| Crystal | Space group | Case | Functional | Remark | Result | observed |
|---|---|---|---|---|---|---|
| CdZn4O5 (cadmium zinc oxide) | Imm2 | As_O (next to 2 Cd and 2 Zn), 1/15 substitution | HISS | - | computed largest energy gap near the Fermi level 1.502 eV; computed HOMO-LUMO energy gap ΔEHL 1.502 eV; total spin magnetic moment of the cell 1 Bohr magnetons; largest on-site spin moment 0.362 Bohr magnetons | - |
| Rb2N3I | P4/mbm | As_N (5-fold site), 1/12 substitution | r2SCAN+D3(BJ)-ATM | - | computed largest energy gap near the Fermi level 2.824 eV; computed HOMO-LUMO energy gap ΔEHL 2.824 eV | - |
| Ca3WO6 (calcium tungsten oxide) | R-3 | - | HISS | - | computed largest energy gap near the Fermi level 5.625 eV; computed HOMO-LUMO energy gap ΔEHL 5.625 eV | Ca3WO6 (P21/c): band gap 3.6 eV (powder, diffuse reflectance) |
| double perovskite InOsCa2O6 | - | Ca_In^{0}, supercell size: 40 atoms | HSE | not the ground state | computed largest energy gap near the Fermi level 0.736 eV; computed HOMO-LUMO energy gap ΔEHL 0.239 eV; total spin magnetic moment of the cell 11 Bohr magnetons; largest on-site spin moment 1.621 Bohr magnetons | - |
| Pb3Ti2SnO9 (lead titanium tin oxide) | Pmm2 | Pb_Ti^{0}, supercell size: 30 atoms | HSEsol | - | computed largest energy gap near the Fermi level 3.066 eV; computed HOMO-LUMO energy gap ΔEHL 3.066 eV | - |
| Cu2SiS3 | Cmc21 | Pd substituting for Cu, 1 in 12 | HSE | - | computed largest energy gap near the Fermi level 1.246 eV; computed HOMO-LUMO energy gap ΔEHL 1.246 eV; total spin magnetic moment of the cell 1 Bohr magnetons; largest on-site spin moment 0.532 Bohr magnetons | undoped Cu2SiS3 (phase not stated): band gap 2.56 eV |
| NaLuRuH6 (sodium lutetium ruthenium hydride) | F-43m | - | LDA (VWN) | - | computed largest energy gap near the Fermi level 2.487 eV; computed HOMO-LUMO energy gap ΔEHL 2.487 eV | - |
| In4GaAl3P8 (indium gallium aluminum phosphide) | Pm | - | HSE | - | computed largest energy gap near the Fermi level 1.912 eV; computed HOMO-LUMO energy gap ΔEHL 1.912 eV | - |
| Y2Sc3InN6 (yttrium scandium indium nitride) | Pm | V_Y^{0} (site 1 of 2), supercell size: 24 atoms | r2SCANh | doubtful: the moment doesn't fit the electron count, so bands are partly filled on this k-mesh | computed largest energy gap near the Fermi level 1.255 eV; computed HOMO-LUMO energy gap ΔEHL 0.000 eV; total spin magnetic moment of the cell 0.500 Bohr magnetons; largest on-site spin moment 0.231 Bohr magnetons | - |
| SrPb3Ti4O12 (strontium lead titanium oxide) | Amm2 | - | r²SCAN | - | computed largest energy gap near the Fermi level 2.320 eV; computed HOMO-LUMO energy gap ΔEHL 2.320 eV | - |
| åkermanite-type CoBa2Ge2O7 | - | H_i^{0}, supercell size: 24 atoms | RS-DDH | - | computed largest energy gap near the Fermi level 3.018 eV; computed HOMO-LUMO energy gap ΔEHL 3.018 eV; total spin magnetic moment of the cell 5 Bohr magnetons; largest on-site spin moment 2.601 Bohr magnetons | - |
| wurtzite CdSe | - | Zn_Cd, 4.17% Zn doping | DD-RSH-CAM | doubtful: differences from other cells or methods may come from unequal k-meshes, smearings or other settings | computed largest energy gap near the Fermi level 2.028 eV; computed HOMO-LUMO energy gap ΔEHL 2.028 eV | undoped CdSe (hexagonal, P63mc): band gap 1.7 eV |